First-principles data

r²SCAN predicts that cubic Sr<sub>4</sub>V<sub>6</sub>WO<sub>16</sub> (I-43m, cubic) has a net spin moment of 0.44 μB/atom. PET-OMat-S (machine-learned potential) gives cubic In<sub>2</sub>Pb (Fd-3m, cubic) a volume of 29.5 Å³ per atom. r2SCAN+rVV10 predicts that YGa2N3 (P-3m1) has a compression modulus of 204 GPa. GGA-PBE predicts that CdZnSeTe (R3m) (-0.8% biaxial strain in the (0001) plane) (remark: without LO-TO splitting) has a maximum zone-center phonon frequency (no LO-TO splitting) of 196 cm-1. r2SCAN+rVV10 predicts that tetragonal Sr<sub>2</sub>HfSnO<sub>6</sub> (P4/mmm, tetragonal) has a volume of 13.6 Å³ per atom. r²SCAN predicts that Zn4HfSiO8 (I-4) (remark: doubtful) has a reciprocal of the direction-averaged inverse hole effective mass of 3.250 m0. r²SCAN predicts that monoclinic Na<sub>3</sub>Y<sub>3</sub>Se<sub>5</sub>S (Cm, monoclinic) has a static k value of 12.8. GGA-PBE predicts that a sheet of GaTe has a CBM effective mass of 0.29 m0. GW (G₀W₀@PBE) predicts that tetragonal SiTe<sub>2</sub> (silicon ditelluride) (I-42d, tetragonal) has a calculated minimum direct band gap of 1.912 eV. GGA-PBE gives Sc2InAlO6 (R3) (+2% biaxial strain in the (0001) plane) an ε<sub>⊥</sub> (normal to the (0001) plane) of -1.592 %. In the lab, unstrained BaZrO3 (cubic perovskite, Pm-3m) shows a = 4.193 Å. In the lab, unstrained BaZrO3 (cubic, Pm-3m) shows a density of 6.26 g/cm³ (theoretical (X-ray) density). GGA-PBEsol predicts that cubic perovskite barium zirconate ([111] axis strained uniaxially by +1.2%) has a cell parameter a of 4.198 Å, a calculated density of 6.207 g cm⁻³, a nearest-neighbor distance averaged over all atoms of 2.270 Å, a shortest Zr nearest-neighbour distance of 2.099 Å, a longest Zr bond length in the first coordination shell of 2.099 Å and an avg. transverse strain ε<sub>T</sub> of -0.324 %. GGA-PBE gives Sb2AsPO10 (C2) (-0.75% uniaxial strain along [001]) a strain energy per atom of 0.645 meV/atom and a uniaxial normal stress (compression negative) of -1.673 GPa. GGA-PBEsol gives Mg3Zn5O8 (Pm) (+2% uniaxial strain along [001]) a CBM effective mass of 0.23 m0. In experiments on unstrained Si (diamond-type), the band gap is 1.1 eV (indirect). GFN1-xTB (tight binding) gives cubic Si (silicon) (Pm-3m, cubic) ((111) plane strained biaxially by +1%) a calculated bandgap of 0.00 eV. LAK gives CdHgTe2 (R3m) a volume of 37.7 Å³ per atom. mBJ predicts that theta-Al2O3 (C2/m) (+2% uniaxial strain along [001]) has a reciprocal of the direction-averaged inverse hole effective mass of 3.917 m0. LDA predicts that rock-salt titanium nitride (Fm-3m, cubic) ([111] axis strained uniaxially by +1.6%) has a mean density of states in a window of roughly ±0.2 eV centred on E<sub>F</sub> of 0.398 states/eV per atom, an average electron speed at the Fermi level of 7.349 10⁵ m/s, a strain energy per atom of 3.294 meV/atom and a uniaxial normal stress (compression negative) of 7.215 GPa. rev-vdW-DF2 gives trigonal SnPt<sub>2</sub>Se<sub>6</sub> (P-3m1, trigonal) (under uniaxial strain of +3% in the [0001] direction, other dimensions fixed) a mean density of states in a window of roughly ±0.2 eV centred on E<sub>F</sub> of 0.150 states/eV per atom. HSE06@PBE gives a 2D sheet of ordered WSe<sub>1.5</sub>S<sub>0.5</sub> (in-plane ε<sub>xx</sub> = ε<sub>yy</sub> = -2%) a calculated minimum direct band gap of 2.094 eV. Stillinger-Weber (force field) gives tetragonal ordered Cd<sub>0.5</sub>Zn<sub>0.5</sub>S (P-4m2, tetragonal) ([100] axis strained uniaxially by -3%) (remark: without LO-TO splitting) a maximum zone-center phonon frequency (no LO-TO splitting) of 457 cm-1. When CsCdBr3 (P63/mmc) is measured, the optical gap is 4.1 eV (experimental value quoted from earlier work). HSE06@PBE predicts that cubic perovskite cesium cadmium bromide (Pm-3m, cubic) has a calculated minimum direct band gap of 2.199 eV. RPBE gives tetragonal AuZr<sub>2</sub> (I4/mmm, tetragonal) (fixed CuZr<sub>2</sub> cell) (remark: doubtful) a mean density of states in a window of roughly ±0.2 eV centred on E<sub>F</sub> of 0.485 states/eV per atom. GGA-PBEsol gives a 2D sheet of ordered W<sub>0.5</sub>Mo<sub>0.5</sub>Se<sub>2</sub> (fixed WMoS<sub>4</sub> cell) a nearest-neighbor distance averaged over all atoms of 2.499 Å, a thickness excluding van der Waals radii of 3.440 Å and an average distance from the Se site to its 3 nearest neighbors of 2.501 Å. r²SCAN gives rhombohedral Sr<sub>3</sub>Tc<sub>2</sub>O<sub>8</sub> (R-3m, rhombohedral) (fixed Sr<sub>3</sub>Mn<sub>2</sub>O<sub>8</sub> cell) a nearest-neighbor distance averaged over all atoms of 1.943 Å and an average distance from the Tc site to its 4 nearest neighbors of 1.802 Å. PET-OMat-S (machine-learned potential) predicts that K5AgSe3 (P-62m) has a lowest optical phonon frequency at Γ (imaginary shown as negative) of 24.28 cm-1. LDA gives cubic rubidium lead iodide a formation enthalpy of -1.28 eV atom⁻¹. LDA predicts that rhombohedral Nb<sub>5</sub>CN<sub>4</sub> (R-3m, rhombohedral) (pressure: 9 GPa) has a mean density of states in a window of roughly ±0.2 eV centred on E<sub>F</sub> of 0.416 states/eV per atom. r²SCAN predicts that tetragonal Ba<sub>2</sub>ZrRuO<sub>6</sub> (P4/mmm, tetragonal) (fixed Sr<sub>2</sub>ZrRuO<sub>6</sub> cell) has a nearest-neighbor distance averaged over all atoms of 2.167 Å and an average distance from the Ba site to its 12 nearest neighbors of 2.865 Å. GGA-PBE gives trigonal NaLiV<sub>2</sub>O<sub>4</sub> (P-3m1, trigonal) a Debye temperature derived from elastic moduli of 791.8 K. GGA-PBEsol gives rhombohedral GaScO<sub>3</sub> (R32, rhombohedral) a formation enthalpy of -2.75 eV atom⁻¹. PBE0 gives BiF2I2Na (P4mm) a calculated bandgap of 2.91 eV. MACE-MPA-0 (machine-learned potential) predicts that orthorhombic WMo<sub>5</sub>C<sub>6</sub> (Amm2, orthorhombic) (remark: without LO-TO splitting) has a maximum zone-center phonon frequency (no LO-TO splitting) of 611 cm-1.